Calculated properties

Task: estimate the r2SCAN+rVV10 result for RhTa5O14 (P-1, no. 2).
Answer: calculated electronic band gap 1.58 eV

Q: What does r²SCAN give for Sc2W3O12 (P213)?
A: The bulk elastic modulus is 44 GPa.

Task: estimate the r²SCAN result for the (010) face of Tm2SnS5 (Imm2, no. 44) (remark: may be polar).
Answer: surface energy γ 1.17 J m⁻²

Task: estimate the an optimally tuned hybrid with spin-orbit coupling result for CdGaAlSiAs4 (I-4, no. 82).
Answer: calculated electronic band gap 1.76 eV

Q: What does r²SCAN give for Zr2Nb12N (P4mm)?
A: The volume is 17.7 Å3/atom.

Task: estimate the HSE06+D3 result for zinc-blende AlP (F-43m, no. 216).
Answer: calculated min. direct gap 4.45 eV, D_calc 2.42 g/cm3 and energy relative to competing phases -483 meV atom⁻¹
As measured, it has a smallest direct gap of 3.62 eV (zincblende, 298 K) and a density of 2.4 g/cm³ (cubic, 300 K).

Q: What does r2SCANh give for CdTiO3 (R3c, no. 161)?
A: The magnetic moment is 0.00 μB/atom.

Q: What does MPB, on r2SCAN+rVV10 with the gap of HSE06 give for Li2CuBN2 (P42/mnm, no. 136)?
A: The shortest wavelength with anomalous dispersion in a waveguide is 716 nm.

Q: What does r²SCAN give for Ag2Pd3O9 (Immm)?
A: The enthalpy of formation is -0.20 eV per atom.

Q: What does r²SCAN give for Sr2VMoO6 (P4/mmm, no. 123)?
A: The polarization-dependent reflectance difference (633 nm) is 2 points, the imaginary part of the interband dielectric function averaged over 800–2500 nm is 4.6, the mean absorption cross section per unit volume of a small sphere in water at wavelengths from 700 to 1350 nm is 30.0 μm² per μm³ and the mean absorption cross section per unit volume of a small sphere in water at wavelengths from 400 to 700 nm is 14.2 μm² per μm³.

Q: What does r2SCAN+U give for LiCuO2 (P21/c, no. 14)?
A: The bulk elastic modulus is 88 GPa.

Task: estimate the PBEsol+U result for CsYMnSe3 (Cmcm) (remark: with a line 99% as strong at 142 cm⁻¹).
Answer: frequency of the most intense IR-active mode 160 cm^-1

Task: estimate the r²SCAN result for ScHfN2 (P4/mmm, no. 123).
Answer: D_calc 9.14 g/cm3, energy relative to competing phases -5 meV atom⁻¹, cohesive energy (E_coh) 7.10 eV per atom and density of states at the Fermi level 0.21 per eV per atom

Q: What does PBEsol give for Fe2Co2NiAl (P-3m1)?
A: The phonon contribution to the resistivity at T = 300 K along the best-conducting axis is 5.97 μΩ-cm, the average phonon-limited current spin polarization is 92 %, the abs(mean current spin polarization), e–ph scattering only is 92 % and the max. current spin polarization P_max over all directions (e–ph scattering only) is 96 %.

Task: estimate the r²SCAN result for Zr8B12SeS (P-6m2, no. 187).
Answer: shear modulus G 193 GPa and E-modulus 446 GPa

Task: estimate the r²SCAN result for NiGa (P6/mmm).
Answer: volume 13.9 Å3/atom
Experiment gives NiGa (Pm-3m) a volume of 12.02 Å³/atom (diffraction).

Q: What does r2SCAN+rVV10 give for HgIn2Se2Br3 (P-1, no. 2)?
A: The D_calc is 5.37 g/cm3, the energy relative to competing phases is 69 meV atom⁻¹ and the cohesive energy (E_coh) is 2.68 eV per atom.

Q: What does HSE06 give for Pb2BiMgTiNbO9 (P3c1, no. 158)?
A: The volume is 13.1 Å3/atom.

Task: estimate the the Bethe-Salpeter equation (on r2SCAN's bands) result for RbSnCl3 (Pnma, no. 62) (gap: G0W0).
Answer: BSE-calculated electron–hole binding energy of the lowest-lying spin-singlet exciton 0.686 eV, E(first bright exciton) − E(S1) 0.000 meV, energy of the first non-dark singlet exciton relative to the lowest singlet 0.000 meV and ΔEST 804.3 meV

Task: estimate the r2SCAN+DMFT at 300 K with a fixed double counting result for D019 Co3Pt (P63/mmc, no. 194) (double counting: fixed, bands: r2scan, kelvin: 300).
Answer: relative change in ρ at one-tenth of the assumed scattering rate 27 % and paramagnetic DMFT electronic thermal conductivity at 300 K 24.6 W/m·K

Q: What does r2SCAN, for the best-conducting or the mean polarisation give for Cu64O (Amm2, no. 38) (remark: above a zero of ε1 at 4.72 eV that is too damped to count)?
A: The lowest plasmon excitation energy (polarization-averaged or polarized along the best-conducting direction) is 10.26 eV.

Task: estimate the Meep, on r2SCAN with the gap of HSE06 result for Cd2Ga4SiP4S4 (P-4, no. 81).
Answer: flat-lens zone efficiency η under 633 nm illumination 80 %

Task: estimate the linear response in PBEsol result for ZrMoGe (Cmce, no. 64).
Answer: electron-phonon coupling constant λ 0.61

Q: What does r²SCAN give for the (110) face of Ta2MoFe (Fm-3m, no. 225)?
A: The electron work function is 4.74 eV.

Task: estimate the r²SCAN result for Ba5C24F8 (P-3, no. 147).
Answer: hyperbolic bandwidth 0.79 eV, chroma C* 6, CIELAB L* 38, a* 5, CIE b* -2 and smallest eigenvalue of the plasma frequency tensor 0.02 eV

Q: What does HSE06 give for ordered Sn0.5Ge0.5Te (R3m, no. 160)?
A: The calculated min. direct gap is 0.87 eV.

Task: estimate the r2SCAN+rVV10 with the gap of HSE06, with independent particles result for Ga3Al6Sb5As4 (Imm2, no. 44).
Answer: largest principal static electronic refractive index n(0) 3.21 and effective single-oscillator energy 4.1 eV

Task: estimate the r²SCAN result for Li2BeGeS4 (I-4, no. 82).
Answer: volume 18.4 Å3/atom

Q: What does r²SCAN give for zinc-blende ZnTe?
A: The calculated min. direct gap is 1.77 eV.
Measurements on it find a band gap of 2.2 eV (approximate).

Q: What does r²SCAN give for Ag2TeO3 (P21/c)?
A: The D_calc is 7.10 g/cm3, the energy relative to competing phases is 35 meV atom⁻¹ and the cohesive energy (E_coh) is 3.39 eV per atom.

Task: estimate the r²SCAN result for Sc3Si2Se (Pmmn).
Answer: bulk elastic modulus 97 GPa

Q: What does HSE06 give for CuGaGe2P4 (Pc, no. 7)?
A: The calculated min. direct gap is 1.50 eV.